At the DFT-LDA level, K2S3 [Pnma] shows a lowest optical phonon frequency at Γ (imaginary shown as negative) of 44.84 cm^-1.
According to EAM (force field), Fe3Co2Pd5 [C2/m] (+1.6% biaxial strain in the (100) plane) has a total energy per atom referenced to zero strain of 6.238 meV/atom and an average of the two in-plane principal stresses (tension taken as positive) of 4.651 GPa.
When In0.5Ga0.5N (alloy, wurtzite, P63mc) is measured, the band gap is 1.75 eV (film, 295 K, optical absorption). At the GGA-PBE level, InGaN2 [P-4m2] (-1% uniaxial strain along [100]) shows a computed E_gap of 0.20 eV.
According to WC, A15 Nb3Rh (under biaxial strain of +1.6% in the (001) plane) has a near-Fermi-level density of states (DOS, window half-width ≈ 0.2 eV) of 0.786 states/eV per atom.
At the rev-vdW-DF2 level, ordered Ge0.25Si0.75C [Pmm2, no. 25] (2 GPa) shows a near-Fermi-level density of states (DOS, window half-width ≈ 0.2 eV) of 0.185 states/eV per atom.
According to GW (G0W0 from PBE), GaAlN2 [P3m1] (+2% biaxial strain in the (0001) plane, other dimensions held) has a computed minimum direct band gap of 3.611 eV.
According to GGA-PBEsol, Li2AgPb [F-43m, no. 216] has a near-Fermi-level density of states (DOS, window half-width ≈ 0.2 eV) of 0.265 states/eV per atom and an average Fermi velocity of 10.21 10⁵ m/s.
At the GGA-PBE level, TaMo2CN2 [P-6m2, no. 187] shows a near-Fermi-level density of states (DOS, window half-width ≈ 0.2 eV) of 0.306 states/eV per atom.
At the SevenNet-l3i5 (machine-learned potential) level, Al2TaNbO8 [Cm] (-1.5% uniaxial strain along [010]) shows a mean atomic volume of 12.1 Å3/atom.
According to GGA-PBE, BaZrO2 [R3m, no. 160] (-2% [0001] uniaxial strain) has an average Fermi velocity of 1.801 10⁵ m/s, a total energy per atom referenced to zero strain of 2.355 meV/atom and a uniaxial stress (tension positive) of -1.598 GPa.
According to DFT-LDA, Ga3AlN4 [P-43m] has a mean atomic volume of 10.9 Å3/atom.
In experiments on Pd (Fm-3m) at ambient pressure, the plasma energy is 5.5 eV. According to LAK, fcc Pd (5 GPa) has a near-Fermi-level density of states (DOS, window half-width ≈ 0.2 eV) of 2.120 states/eV per atom, an average Fermi velocity of 2.695 10⁵ m/s, a polarization-averaged intraband plasma energy of 6.786 eV and a directionally averaged resistivity–mean free path product of 5.018 10⁻¹⁶ Ω m².
According to MACE-MPA-0 (machine-learned potential), TlInS2-III [P6_3/mmc, no. 194] (under biaxial strain of +2% in the (11-20) plane) (remark: without LO-TO splitting) has a top zone-centre optical mode of 273 cm^-1.
According to GGA-PBE, L10 AuCu (under biaxial strain of -2% in the (001) plane) has a lowest optical phonon frequency at Γ (imaginary shown as negative) of 135.8 cm^-1.
At the PET-OMat-S (machine-learned potential) level, Mn6AlSn [P-6m2, no. 187] (remark: not the ground state) shows a mean atomic volume of 13.3 Å3/atom.
At the PBE0 level, ordered MgS0.5Se0.5 [P-4m2, no. 115] shows a computed E_gap of 4.40 eV.
At the GGA-PBE level, SrCaZr2O6 [P4/mmm] (remark: without LO-TO splitting) shows a top zone-centre optical mode of 775 cm^-1.
According to GGA-PBEsol, YMn2Al3 [P6/mmm, no. 191] has a mean atomic volume of 16.8 Å3/atom.
In the lab, SnO2 (P42/mnm) shows a highest zone-centre phonon of 779.5 cm⁻¹ (rutile, powder, 80 K, Raman spectroscopy). At the PET-OMat-S (machine-learned potential) level, cassiterite (SnO2) (remark: without LO-TO splitting) shows a top zone-centre optical mode of 704 cm^-1.
According to GGA-PBE, Mg4PbSiO8 [F-43m, no. 216] has an average ε∞ of 3.906, a zero-frequency electronic refractive index (directional average) of 1.976 and a birefringence Δn (ne − no) of 0.000.
According to PBE+D3(BJ), ordered WSe1.75Te0.25 [Cm, no. 8] has a heat of formation of -0.48 eV per atom.
At the vdW-DF level, ordered W0.5Mo0.5S2 [P-6m2, no. 187] (under biaxial strain of +1.2% in the (0001) plane) shows a mean atomic volume of 20.1 Å3/atom.
At the GGA-PBE level, ordered NbAs0.25P0.75 [C2, no. 5] (-2% [010] uniaxial strain) (remark: doubtful) shows a near-Fermi-level density of states (DOS, window half-width ≈ 0.2 eV) of 0.119 states/eV per atom.
According to AM05, CoNi3O4 [Cmmm, no. 65] (+1% [001] uniaxial strain) has a computed E_gap of 0.00 eV.
According to GGA-PBE, Ga6P5As [P3m1, no. 156] (under biaxial strain of +2% in the (0001) plane) has a mean atomic volume of 22.1 Å3/atom.
At the SevenNet-l3i5+D3(BJ) (machine-learned potential) level, Ta2Se5 [Pbam, no. 55] (remark: doubtful: it relaxed to a cell whose proportions differ from the given one's by over 8%) shows a mean atomic volume of 24.8 Å3/atom.
According to rev-vdW-DF2, CoPt2NiSi4 [Pm] (at 3 GPa) has a mean atomic volume of 13.4 Å3/atom.
At the DFT-LDA level, Y3InS3Se3 [R3m] shows a heat of formation of -1.67 eV per atom.
At the r2SCAN meta-GGA level, Ba2TiVS6 [P-3m1] (+1% biaxial strain in the (0001) plane) shows a net magnetic moment μ of 0.06 Bohr magnetons per atom.
According to HSE06 hybrid DFT, Al2BP3 [C222_1, no. 20] (ordered C2221 structure) has a computed E_gap of 1.69 eV.
At the PBE+D3(BJ) level, PtSeTe [P3m1, no. 156] (1.5 GPa) shows a near-Fermi-level density of states (DOS, window half-width ≈ 0.2 eV) of 0.337 states/eV per atom and an average Fermi velocity of 5.299 10⁵ m/s.
At the GGA-PBE level, RhPtO4 [Pmmm, no. 47] (under biaxial strain of -1.2% in the (001) plane) shows a mean atomic volume of 10.8 Å3/atom.